In2BAs3 (P3m1, no. 156), germanium at the boron position, biaxially strained by +3% in the ordered crystal's own (0001) plane, 1 out of 4
functional: PBE
a: 4.190 Å

antifluorite lithium sulfide, neutral lithium vacancy, 48-site supercell
functional: r2SCAN
average outward movement of the atoms coordinating the defect site: 0.120 Å
largest atomic shift in the host crystal: 0.166 Å

α′-CoFe(110) surface, 6.0 Å thick
functional: r2SCAN
D(E) averaged from about 0.2 eV below to about 0.2 eV above EF: 0.601 states/eV per atom
spin polarization near the Fermi level: -51.62 %
highest spin magnetic moment among all atomic sites: 3.066 μB

CoNiSi2 (Pmc21, no. 26)
functional: PBEsol
a: 3.095 Å
lattice parameter b: 5.757 Å
c-axis length: 5.201 Å
mass density: 6.228 g/cm3
avg. NN distance rNN: 2.256 Å
minimum nearest-neighbour distance: 2.240 Å

ordered Sn0.1Ge0.9 (Cm, no. 8), neutral germanium vacancy (site 8 of 9), 30-site supercell
functional: GFN1-xTB (tight binding)
D(E) averaged from about 0.4 eV below to about 0.4 eV above EF: 0.292 states/eV per atom

rock-salt strontium sulfide(001) surface (Fm-3m, no. 225), 17.7 Å thick
functional: PBE
remark: doubtful: it includes the strain energy of another functional's geometry
surface energy γ: 0.35 J m-2

Be4TeO7 (F-43m, no. 216), phosphorus at the oxygen position (4-fold site), 1 out of 28
functional: PBEsol
a: 7.707 Å
average distance from the dopant site to its 4 nearest neighbors: 1.973 Å
ΔV/V (per-atom volumes): 4.100 %

MgZn5S3Te3 (Pm, no. 6), lithium at the zinc position (site 2 of 5), 1 out of 10
functional: LDA
remark: doubtful: it includes the strain energy of another functional's geometry
ΔE_sub: -0.60 eV

In3Sb3SeTe2S6 (Cm, no. 8)
functional: PBE+D3
remark: doubtful: the gap is so narrow that the bands may be inverted
reciprocal of the direction-averaged inverse hole effective mass: 0.500 m_e

IrPd2Ni3Si3 (Amm2)
functional: PBEsol
calculated band gap: 0.00 eV

AgInFe4O8 (I-4m2), neutral O vacancy (next to 1 Ag and 3 Fe), 28-atom cell
functional: PBEsol
remark: doubtful: the moment doesn't fit the electron count, so bands are partly filled on this k-mesh
net spin magnetic moment per cell: 2.567 μB
highest spin magnetic moment among all atomic sites: 3.698 μB

3R-tantalum disulfide, free-standing 2D crystal, number of layers: 2
functional: r2SCAN
vacuum work function: 6.07 eV
measured: TaS2 (P63/mmc): work function 5.6 eV

Ga5AlN6 (R3, no. 146), phosphorus at the nitrogen position (site 2 of 4), 1 out of 24
functional: SevenNet-l3i5 (machine-learned potential)
ΔE_sub: 2.76 eV

YGa2 (P6/mmm, no. 191), neutral gallium vacancy, 24-site supercell
functional: PBE
D(E) averaged from about 0.4 eV below to about 0.4 eV above EF: 0.551 states/eV per atom

manganese antimonide (MnSb) (P63/mmc, no. 194), (11-20)-oriented surface, 8.0 Å thick
functional: PBE
D(E) averaged from about 0.4 eV below to about 0.4 eV above EF: 0.582 states/eV per atom
spin polarization near the Fermi level: -7.16 %
highest spin magnetic moment among all atomic sites: 3.929 μB

ZrVAl6 (P4/mmm), neutral Al-on-V antisite, 32-atom cell
functional: PBEsol
D(E) averaged from about 0.4 eV below to about 0.4 eV above EF: 0.512 states/eV per atom
spin polarization near the Fermi level: 15.46 %
net spin magnetic moment per cell: 3.506 μB
highest spin magnetic moment among all atomic sites: 1.114 μB

zinc-blende beryllium telluride(110) surface, 9.9 Å thick
functional: PBEsol
surface energy γ: 0.53 J m-2

ordered Si1.5Ge0.5C (Pmm2, no. 25), boron at the silicon position (site 2 of 4), 1 out of 12
functional: AM05
remark: doubtful: it includes the strain energy of another functional's geometry
ΔE_sub: 0.30 eV

Bi2Sb2SeTe5 (Pm)
functional: PBE+D3(BJ)
average layer spacing d_avg: 9.981 Å

alpha-LiBi(110) surface, 9.4 Å thick
functional: WC
remark: doubtful
D(E) averaged from about 0.2 eV below to about 0.2 eV above EF: 0.459 states/eV per atom

ordered Ga0.25Al0.75As(11-20) surface (R3m, no. 160), 6.0 Å thick
functional: LDA
surface energy γ: 0.92 J m-2

Cs6ZnSnS6 (Cm), Cl substituting for S (site 2 of 4), 1 in 12
functional: PBE
remark: doubtful: it includes the strain energy of another functional's geometry
ΔE_sub: -0.35 eV

Sc4InN5 (C2/m), (100) surface, 18.4 Å film
functional: PBE
remark: doubtful: it includes the strain energy of another functional's geometry
surface energy γ: 3.28 J m-2

HfWO5 (Pmc21), neutral Li interstitial, 28-atom cell, from the pure elements
functional: r2SCAN
remark: doubtful: it includes the strain energy of another functional's geometry
E_form: -0.88 eV